DFT results

klockmannite CuSe (P63/mmc); DFT (r2SCAN); volume 20 A^3/atom; vs lab value: volume 19.31 Å³/atom (diffraction)
WZ AlAs, +4.5% shear strain between [0001] and [11-20]; HSE06@PBE; computed energy gap 2.2 eV; vs lab value: unstrained AlAs (F-43m): band gap 2.17 eV (300 K)
NaCl-type ZnTe; CHGNet 0.3.0 (machine-learned potential); volume 24 A^3/atom; vs lab value: ZnTe (F-43m): volume 28.22 Å³/atom (diffraction)
tetragonal MnFePd6 (P4/mmm); optB86b-vdW; net spin moment 1.1 μ_B/atom